Cs2PtI2Cl4 (No. 139) by DFT (PBE) -> E_form -1.15 eV/atom
AgSrSeF (P4/nmm) by r2SCAN meta-GGA -> volume 20.2 Å3/atom
LaAl3 (Pm-3m) by r2SCAN meta-GGA -> E_form -0.29 eV/atom [measured: LaAl3 (P63/mmc): formation enthalpy -176 kJ/mol (powder, direct calorimetry)]
AgRhP2S6 (No. 163) by HSE06 hybrid DFT -> calculated bandgap energy 1.72 eV
Ca2Rh3Si5 (Ibam) by r2SCAN meta-GGA -> E_form -0.84 eV/atom
lithium thiophosphate (No. 215) by an optimally tuned hybrid (PBE-based) -> min. direct gap minus Eg (optimally tuned hybrid DFT) 0.11 eV, tuned amount of Fock exchange in the short range 38.4 %, second central moment of the Wannier function used in the tuning procedure 3.32 Å²
CsCl-type ZrCu, non-spin-polarized by r2SCAN meta-GGA -> E_form -0.09 eV/atom
GdBiSe3 (No. 160) by r2SCAN+rVV10 -> volume 28.9 Å3/atom